Simulation summary

Compound & Space group & System & Functional & Remark & ω_max(Γ) [cm⁻¹] & observed \\
\hline
alpha-Ta2C & P-3m1, #164 & (0001) plane strained biaxially by +2.4% & DFT-PBEsol & without LO-TO splitting & 632 & - \\
Sr2PbNbO6 & P4/mmm, #123 & - & DFT-PBEsol & without LO-TO splitting & 739 & - \\
B2 NiAl & Pm-3m & on the lattice of RuAl & SevenNet-0 (machine-learned potential) & without LO-TO splitting & 159 & - \\
ordered Mg0.75Zn0.25S & Pm-3m, #221 & - & DFT-PBE & without LO-TO splitting & 305 & - \\
Cd5HgTe6 & P3m1, #156 & - & PET-OMat-S (machine-learned potential) & without LO-TO splitting & 147 & - \\
YScN2 & P4/mmm, #123 & - & WC & without LO-TO splitting & 526 & - \\
PtNiGe & I-4m2, #119 & - & PET-OMat-S (machine-learned potential) & without LO-TO splitting & 242 & - \\
Mg2AsI & R3m, #160 & (0001) plane strained biaxially by +1.5% & PET-OMAD-S (machine-learned potential) & without LO-TO splitting & 337 & - \\
Mg2CdFeO4 & P4/mmm & - & SevenNet-l3i5 (machine-learned potential) & without LO-TO splitting & 745 & - \\
inverse perovskite Ca3PbO & - & P = 1 GPa & PET-OMAD-S (machine-learned potential) & without LO-TO splitting & 290 & - \\
NbW & Cmmm, #65 & P = 12 GPa & PET-OMat-S (machine-learned potential) & without LO-TO splitting & 246 & - \\
Ir2PtCoSi4 & Pm, #6 & - & MACE-MPA-0 (machine-learned potential) & without LO-TO splitting & 425 & - \\
NaLiTa2S6 & R3, #146 & - & DFT-PBE & without LO-TO splitting & 454 & - \\
LaIr3Ge2 & P6/mmm, #191 & - & DFT-r2SCAN & without LO-TO splitting & 267 & - \\
half-Heusler TiCoAs & - & P = 10 GPa & PET-OMat-S (machine-learned potential) & without LO-TO splitting & 303 & - \\
Sn4GeSi7 & Pm & - & PET-OMAD-S (machine-learned potential) & without LO-TO splitting & 471 & - \\
CuAu-I ordered InGaAs2 & P-4m2 & +1.5% uniaxial strain along [110] & AM05 & without LO-TO splitting & 234 & - \\
1T-TaSe2 & P-3m1, #164 & - & optB88-vdW & without LO-TO splitting & 250 & - \\
Sr2PdO3 & Immm, #71 & (100) plane strained biaxially by -1.5% & MACE-MPA-0 (machine-learned potential) & without LO-TO splitting & 579 & - \\
ScInO3 & R32, #155 & - & SevenNet-0 (machine-learned potential) & without LO-TO splitting & 586 & - \\
ordered Ta0.5Nb0.5N & Pmm2, #25 & - & PET-OMat-S (machine-learned potential) & without LO-TO splitting & 569 & - \\
Ga7AlP2As6 & R3, #146 & - & PET-OMat-S+D3(BJ) (machine-learned potential) & without LO-TO splitting & 403 & - \\
Zn2Al5 & C2/m, #12 & - & MACE-MPA-0 (machine-learned potential) & without LO-TO splitting & 266 & - \\
GeC & P3m1 & - & DFT-PBEsol & without LO-TO splitting & 769 & - \\
FeCoPtNi & Pmmm & - & EAM (force field) & without LO-TO splitting & 278 & - \\
RhCuAl2 & Fm-3m, #225 & - & PET-OMat-S (machine-learned potential) & without LO-TO splitting & 297 & - \\
ZrSiO4 & F-43m, #216 & - & DFT-r2SCAN & without LO-TO splitting & 1067 & ZrSiO4 (zircon, tetragonal, I41/amd): highest zone-centre phonon = 1008 cm⁻¹ (Raman spectroscopy) \\
calcite-type ZnCO3 & - & P = 20 GPa & DFT-PBEsol & without LO-TO splitting & 1489 & ZnCO3 (R-3c) at ambient pressure: highest zone-centre phonon = 1408 cm⁻¹ (powder, Raman) \\
NaLiTa2O6 & R32, #155 & - & MACE-MPA-0 (machine-learned potential) & without LO-TO splitting & 919 & - \\
α-cristobalite SiO2 & P41212, #92 & - & PBE+D3(BJ)-ATM & without LO-TO splitting & 1146 & highest zone-centre phonon = 1196 cm⁻¹ (powder, infrared spectroscopy) \\
h-ScN & - & - & DFT-PBE & without LO-TO splitting & 496 & ScN (Fm-3m): highest zone-centre phonon = 340.7 cm⁻¹ (film, spectroscopic ellipsometry) \\
PdNiAg2Sn4 & P-3m1, #164 & - & SevenNet-l3i5 (machine-learned potential) & without LO-TO splitting & 188 & - \\